Sc3GaAlN5 (R3m); LDA (remark: doubtful: it includes the strain energy of another functional's geometry); formation enthalpy: -1.72 eV per atom
Ge₃Sb₂Se₃Te₃ (C2/m, No. 12); SevenNet-l3i5 (machine-learned potential); formation enthalpy: -0.12 eV per atom
CuNi₄La (P-6m2, No. 187); r²SCAN; net magnetic moment μ: 0.16 μB per atom
Al₉Fe₄La₁₆ (Amm2, No. 38); PBE; net magnetic moment μ: 0.00 μB per atom
rhombohedral ScF₃ (R-3c, No. 167); PBEsol (remark: doubtful); atomic volume: 16.3 A^3/atom; vs lab value: ScF3 (Pm-3m): volume 16.15 Å³/atom (300 K, diffraction)
SnPb (P6₃/mmc, No. 194); PBE; density ρ: 8.150 g cm⁻³; mean NN distance: 3.215 angstrom; unit cell dimension a: 4.608 angstrom; lattice parameter c: 7.222 angstrom; average nearest-neighbor distance at the 8-coordinate Pb site: 3.314 angstrom
Nb₃TaP₄ (Pmm2, No. 25); PBEsol; atomic volume: 15.5 A^3/atom
cubic TiBaO₃, biaxially strained by +3% in the (001) plane; WC; electron band mass: 0.63 m_0; vs lab value: unstrained TiBaO3 (phase not stated): electron mass 10 m_e (smallest effective mass, slightly oxygen-deficient)
TiPbCu₂O₄ (I-4m2, No. 119), at a pressure of 10 GPa; PBEsol; atomic volume: 11.8 A^3/atom
PbSnSeTe (P4/mmm); SCAN; atomic volume: 30.8 A^3/atom
CrN (I4/mmm, No. 139), under uniaxial strain of -2.4% in the [110] direction; revPBE (remark: doubtful: it includes the strain energy of another functional's geometry); E_strained − E_unstrained: 14.73 meV atom⁻¹
Ge₅STe₄ (I4/mmm, No. 139); PBE; atomic volume: 25.9 A^3/atom
cubic SnO₂ (Pa-3, No. 205); PBEsol; polycrystalline shear modulus in the Voigt-Reuss-Hill approximation: 105.4 GPa; polycrystalline Young's modulus (Hill): 271.1 GPa; elastic stiffness c11: 343.7 GPa; elastic stiffness c12: 145.5 GPa; elastic stiffness c44: 109.8 GPa; polycrystalline Poisson's ratio ν (Hill average): 0.286; vs lab value: SnO2 (P42/mnm): Young's modulus 263 GPa (298 K), Poisson's ratio 0.29 (single crystal, Voigt-Reuss-Hill average of ultrasonic elastic constants); SnO2 (rutile, P42/mnm): shear modulus 101.8 GPa
Al4Te2SeS (P3m1), -1.5% biaxial strain in the (0001) plane; PBE+D3(BJ) (remark: without LO-TO splitting); top zone-centre optical mode: 458 cm-1
Mo₄Se₅S₃ (Cm, No. 8), under uniaxial strain of -0.5% in the [010] direction; r²SCAN+D3(BJ) (remark: doubtful); electron band mass: 0.64 m_0
In3GaP4 (Cm), +0.75% biaxial strain in the (001) plane; LDA (remark: doubtful: the gap is so narrow that the bands may be inverted); electron band mass: 0.03 m_0
Al₂InN₃ (Cm, No. 8); PBE+D3 (remark: doubtful); mh* (harmonic average over directions): 1.105 m_0
CoNiSi (Pnma, No. 62); PBEsol; density ρ: 7.678 g cm⁻³; mean NN distance: 2.298 angstrom; unit cell dimension a: 4.866 angstrom; unit cell dimension b: 3.696 angstrom; lattice parameter c: 7.010 angstrom; average nearest-neighbor distance at the 15-coordinate Ni site: 2.625 angstrom; vs lab value: a = 4.964 Å (powder, Guinier X-ray diffraction, on the paper's own axes)
VMgBaO₄ (I4mm, No. 107); PBEsol (remark: doubtful: it includes the strain energy of another functional's geometry); formation enthalpy: -2.43 eV per atom
Al₃InO₆ (Pm, No. 6); r²SCAN; mh* (harmonic average over directions): 2.858 m_0
SrHfO3 (Pnma); PBEsol; unit cell dimension a: 5.766 angstrom; unit cell dimension b: 8.114 angstrom; lattice parameter c: 5.735 angstrom; density ρ: 7.775 g cm⁻³; mean NN distance: 2.159 angstrom; vs lab value: a = 4.069 Å (perovskite, pseudocubic cell, on the paper's own axes), density 7.6 g/cm³ (orthorhombic perovskite)
YNbN2S (P-6m2), +1% uniaxial strain along [0001], other dimensions held; MACE-MPA-0 (machine-learned potential) (remark: without LO-TO splitting); top zone-centre optical mode: 678 cm-1
HfSSe (R3m, No. 160); PBE; density ρ: 6.447 g cm⁻³; mean NN distance: 2.600 angstrom; unit cell dimension a: 7.506 angstrom; lattice parameter c: 18.34 angstrom; average nearest-neighbor distance at the 6-coordinate Hf site: 2.626 angstrom
Ni₃PdCo₃Fe (P-4m2, No. 115), under uniaxial strain of -1.2% in the [001] direction; SevenNet-0 (machine-learned potential); atomic volume: 11.4 A^3/atom
GaAlSc₂SiO₈ (Cm, No. 8), biaxially strained by +1% in the (010) plane; PBEsol; calculated min. direct gap: 3.695 eV
CaB₂PtO₆ (R-3, No. 148), biaxially strained by +1% in the (10-10) plane; SCAN; calculated min. direct gap: 2.953 eV
IrTiO₄ (Cmmm, No. 65), under uniaxial strain of -2% in the [001] direction; PBEsol (remark: without LO-TO splitting); top zone-centre optical mode: 775 cm-1
ScBi₂SbSe₂Te₄, 2D slab; HSE06 (remark: doubtful); E_vac − E_CBM: 4.47 eV
LiCuB2C2 (Imm2); PBEsol; formation enthalpy: -0.08 eV per atom
Cu₂AgPt (R-3m, No. 166), under uniaxial strain of +0.8% in the [0001] direction; PET-OMAD-S (machine-learned potential); E_strained − E_unstrained: 0.496 meV atom⁻¹; tension-positive uniaxial stress: 1.471 GPa
Ge4N4OS (Cm), -1% uniaxial strain along [010]; PBE+D3; mh* (harmonic average over directions): 2.100 m_0
HgLi (Pm-3m, No. 221), in the LiMg lattice; PBEsol; bulk modulus K: 19 GPa